Simulation summary

We ran DFT (PBEsol) on B2Al2N3P [Pm] (remark: without LO-TO splitting) and found that its highest zone-center phonon frequency is 926 cm-1. We ran DFT (PBEsol) on TaRuCo2 intermetallic [P4/mmm] (remark: without LO-TO splitting) and found that its highest zone-center phonon frequency is 239 cm-1. We ran PET-OMat-S (machine-learned potential) on 2H-CuAlO2 [P63/mmc] (-3.6% biaxial strain in the (0001) plane) (remark: without LO-TO splitting) and found that its highest zone-center phonon frequency is 848 cm-1. In the lab, unstrained CuAlO2 (delafossite 3R, R-3m) shows a highest zone-centre phonon of 773 cm⁻¹ (powder, 300 K, Raman spectroscopy). We ran PET-OMat-S (machine-learned potential) on CrMoN2 [P-3m1] (remark: without LO-TO splitting) and found that its highest zone-center phonon frequency is 602 cm-1.